First-principles data

| Compound | Space group | Case | Theory | Remark | Calculated band gap [eV] | lab value |
|---|---|---|---|---|---|---|
| CuInTe2 | Pmn21 | (100) surface, 8.8 Å film | r2SCAN | - | 0.82 | bulk CuInTe2 (I-42d): band gap 1.06 eV |
| rhombohedral MgCd₂Hg₂Te₅ (112̄0) | #160 | 6.9 Å thick film | PBEsol | - | 1.26 | - |
| tetragonal SrCa₂PSb | #99 | - | HSE06 | - | 2.06 | - |
| tetragonal MgNb₂Rh₃ (110) | #123 | 6.2 Å thick film | HSE06 | - | 0.00 | - |
| orthorhombic BaPd₂Cd | #59 | - | HSE06 | - | 0.00 | - |
| tetragonal K₂Li₃AgV₂O₈ | #81 | - | HSE06 | - | 4.33 | - |
| tetragonal SrIrCoB₂ (100) | #119 | 5.6 Å thick film | HSE12s | - | 0.00 | - |
| triclinic NaNi₂In₂ | #2 | - | GAM | - | 0.00 | - |
| hexagonal lanthanum scandate (LaScO₃) | #187 | (112̄0) facet, 11.9 Å thick film | HSE06 | - | 1.97 | bulk LaScO3 (Pnma): band gap 6.0 eV (onset of optical conductivity) |
| tetragonal IrNi (001) | #141 | 5.6 Å thick film | MS-B86bl | - | 0.00 | - |
| Ti2Ge | I4/mcm | (101) surface, 11.7 Å film | PBEsol | - | 0.00 | - |
| InBr3 | C2/m | - | GW (G0W0@PBEsol) | - | 4.29 | - |
| Nb4Pt | Fmmm | - | HSE06 | - | 0.00 | - |
| triclinic Cs₂Hg₃Ge₂S₈ (110) | #2 | 8.0 Å thick film | HSEsol | - | 2.93 | - |
| orthorhombic Hf₂ZrCoCu₂Al₃ (010) | #38 | 22.3 Å thick film | HSE06 | - | 0.00 | - |
| monoclinic FeSeS (010) | #14 | 13.8 Å thick film | HISS | doubtful: the k-points may have missed a band edge, or a crossing of bands | 2.29 | - |
| orthorhombic strontium peroxide (SrO₂) | #71 | (100) facet, 14.7 Å thick film | optB88-vdW | - | 1.86 | - |
| orthorhombic YRuO₃ | #62 | - | HSE06 | doubtful | 1.24 | band gap 0.07 eV (temperature dependence of resistivity) |
| tetragonal CaNiSiGe₂ (100) | #107 | 6.3 Å thick film | LDA | - | 0.00 | - |
| hexagonal In₂AlAs₃ (101̄0) | #186 | 10.9 Å thick film | LDA | - | 0.67 | - |
| InAl2As3 | Cc | - | optB86b-vdW | - | 1.11 | - |
| TiSnPt2Se8 | Cm | sheet, 2 layers | rVV10 | - | 0.31 | - |
| hexagonal YCuIn (101̄0) | #189 | 19.3 Å thick film | r²SCAN+D3(BJ)-ATM | - | 0.00 | - |
| monoclinic Ge₃SnSi₄ | #8 | - | PBEsol | - | 0.37 | - |